Ba2CaTaSe6 in C2/m by WC → theoretical band gap 0.00 eV
ordered In0.5Ga1.5NAs in R3m, at p = 8 GPa by r2SCAN meta-GGA → elastic constant C44 26.58 GPa, Poisson's ratio (Hill average) 0.346, longitudinal speed of sound in a polycrystal 5.343 km/s, transverse speed of sound in a polycrystal 2.590 km/s, elastic Debye temperature 339.8 K
calcium bromide in Pnma by HSEsol+SOC → bulk modulus 12 GPa
calcium fluoride in Fm-3m, (110) biaxial strain, ε = +3% by SCAN+rVV10 → hole mass (harmonic mean over directions) 2.016 m_e, energy relative to the unstrained cell 11.87 meV/atom, mean in-plane stress, positive in tension 4.461 GPa
Pd3Ni3Ag2AuSn6 in R3, (10-10) biaxial strain, ε = +1% by HSEsol → volume 17.6 Å³ per atom
CaTa7O9 in P4/mmm by MACE-MPA-0 (machine-learned potential) → elastic constant C44 56.05 GPa, Poisson's ratio (Hill average) 0.338, longitudinal speed of sound in a polycrystal 5.169 km/s, transverse speed of sound in a polycrystal 2.556 km/s, elastic Debye temperature 364.6 K
ordered Hf0.5Ti0.5O2 in Cmmm by DFT (PBEsol) → bulk modulus 230 GPa; vs lab value: Hf0.5Ti0.5O2 (columbite-type (alpha-PbO2), disordered cations, Pbcn): bulk modulus 147 GPa (ceramic, 300 K, high-pressure x-ray diffraction)
ordered CuZn0.5Cd0.5GaS3 in P1, biaxially strained by +2.4% in the (001) plane, cell otherwise fixed by BEEF-vdW → theoretical band gap 0.34 eV
Sr2CdH6 in P-3m1 by mBEEF → theoretical smallest direct gap 2.051 eV
InIrF6 in R-3 by N12-SX → electron effective mass 1.19 electron masses
Li2ZnSn in F-43m by MS0 → density of states within about 0.2 eV of the Fermi level 0.107 states/eV per atom
Ni2Co5Cu in Cmmm by DFT (PBEsol) → volume 10.5 Å³ per atom